How well do first-principles methods describe LiYbF4 (I41/a)?

Density
- calculated, r2SCAN+rVV10: 6.24 g/cm³
- calculated, DFT (r2SCAN): 6.15 g/cm³
- measured: 6.08 g/cm³ (scheelite, single crystal, X-ray diffraction)
- measured: 6.09 g/cm³ (single crystal)

Volume
- calculated, DFT (r2SCAN): 11.51 Å³/atom
- calculated, r2SCAN+rVV10: 11.36 Å³/atom
- measured: 11.63 Å³/atom (diffraction)